Computed values

Li2InGaTe4 (I-4) was studied in PET-OMat-S (machine-learned potential), where its isotropic shear modulus μ (Hill approximation) equals 12.13 GPa, its modulus of elasticity (Hill average) equals 31.28 GPa, its elastic stiffness c11 equals 34.72 GPa, its elastic stiffness c12 equals 18.20 GPa, its elastic stiffness c13 equals 20.00 GPa and its elastic stiffness c33 equals 37.11 GPa.
Within PBEsol, rutile GeO2 (P42/mnm) (remark: without LO-TO splitting) is found to have a highest optical phonon frequency at Γ of 817 1/cm. Experimentally, GeO2 (P42/mnm) has a highest zone-centre phonon of 870 cm⁻¹ (rutile, single crystal, nonpolarized backscattering Raman).
Within r2SCAN-L, Na4Be4AsP3 (I4mm) is found to have a harmonic average of the effective mass of holes over crystal directions of 0.389 mₑ and an energy of mixing ΔE_mix (reference states: NaBeP and NaBeAs, both in space group P4/nmm) of 1.975 meV/atom.
RbKLi2Te2 (P4mm) was studied in PET-OMat-S+D3(BJ) (machine-learned potential), where its lowest Γ-point phonon frequency excluding acoustic modes (imaginary reported as negative) equals 65.41 1/cm.
Within LDA, Ga4PAs2Sb (R3m) is found to have a formation energy per atom of -0.24 eV atom⁻¹.
LaGa2AlSb4 (C2/m) was studied in r²SCAN, where its formation energy per atom equals -0.22 eV atom⁻¹.
Within PBEsol, HfRuRh2B (P4/mmm) is found to have an elastic stiffness c33 of 484.7 GPa, an elastic stiffness c44 of 116.2 GPa, a direction-averaged ω_p of 3.624 eV, an intraband plasma frequency ω_p (E ∥ ab) of 3.198 eV, an intraband plasma energy for polarisation parallel to the c axis of 4.354 eV and an orientation-averaged ρλ product of 13.19 10⁻¹⁶ Ω m².
InAl2N3 (P3m1) (under 4.5 GPa pressure) was studied in DSH, where its computed bandgap energy equals 2.77 eV.
Within HSE06, Rb2TaNbO6 (Imm2) (constrained to the K2TaNbO6 lattice) is found to have a computed bandgap energy of 3.39 eV.
Al2GaSbAs2 (P1) was studied in TPSS, where its cell volume per atom equals 25.2 Å^3/atom.
Within HSE06, Na2AgPO4 (I-42m) is found to have a computed lowest direct bandgap of 4.437 eV.
CuBiS2 (Pnma) (-1.6% uniaxial strain along [001]) was studied in r²SCAN, where its longest Bi–X distance (X = first-shell neighbor) equals 2.678 angstrom and its average Poisson strain equals 0.550 %.